{"compound": "Ag", "space_group": "Fm-3m", "method": "PET-MAD, Reuss's bound at 300 K, on a structure that the potential relaxed and DFT didn't", "B0 [GPa]": 78, "lab value": "bulk modulus = 101 GPa"}
{"compound": "orthorhombic CsPbBr3", "space_group": "Pnma", "method": "rVV10", "remark": "it relaxed far from the starting structure", "B0 [GPa]": 18, "lab value": "bulk modulus = 17.5 GPa (orthorhombic perovskite, 300 K, high-pressure synchrotron powder XRD)"}
{"compound": "perovskite MgKF3", "method": "HSE06+D3", "B0 [GPa]": 79, "lab value": "bulk modulus = 75 GPa (cubic perovskite, adiabatic)"}
{"compound": "cubic Bi12GeO20", "space_group": "I23", "method": "HSE06+D3", "B0 [GPa]": 69, "lab value": "bulk modulus = 63 GPa (powder, synchrotron X-ray diffraction under pressure)"}
{"compound": "W5B21", "space_group": "P63/m", "method": "r²SCAN+D3", "B0 [GPa]": 299}
{"compound": "CaWO4", "space_group": "I41/a", "method": "r²SCAN+rVV10", "B0 [GPa]": 89, "lab value": "bulk modulus = 76.5 GPa (scheelite, single crystal, 298 K, adiabatic)"}
{"compound": "layered CoLiO2", "method": "HSE06, Reuss's bound, as under hydrostatic pressure", "B0 [GPa]": 161, "lab value": "bulk modulus = 149 GPa"}
{"compound": "orthorhombic perovskite ScNdO3", "method": "AM05", "B0 [GPa]": 168}
{"compound": "hcp Tb", "space_group": "P63/mmc", "method": "r²SCAN+rVV10", "B0 [GPa]": 41, "lab value": "bulk modulus = 38.7 GPa (CRC handbook value)"}
{"compound": "B2 FeTi", "method": "BEEF-vdW", "B0 [GPa]": 190}
{"compound": "α-Fe2O3", "space_group": "R-3c", "method": "AM05", "B0 [GPa]": 169, "lab value": "bulk modulus = 206.6 GPa (corundum)"}
{"compound": "nickelphosphide (Ni3P)", "method": "revPBE+D3", "B0 [GPa]": 220, "lab value": "bulk modulus = 195 GPa (schreibersite, 298 K, isothermal, 3rd-order Birch-Murnaghan fit, powder and single-crystal data combined, synchrotron XRD compression)"}
{"compound": "portlandite CaO2H2", "method": "r²SCAN+rVV10", "B0 [GPa]": 43, "lab value": "bulk modulus = 33 GPa"}
{"compound": "gamma-CuBr", "space_group": "F-43m", "method": "RPBE", "B0 [GPa]": 34, "lab value": "bulk modulus = 36.6 GPa (powder, high-pressure neutron diffraction)"}
{"compound": "chalcopyrite ZnSnP2", "space_group": "I-42d", "method": "vdW-DF-cx", "B0 [GPa]": 71, "lab value": "bulk modulus = 69.4 GPa (chalcopyrite, 298 K)"}
{"compound": "B2 AgMg", "space_group": "Pm-3m", "method": "LAK", "B0 [GPa]": 58, "lab value": "bulk modulus = 65.5 GPa (beta', single crystal, 300 K, from single-crystal elastic constants)"}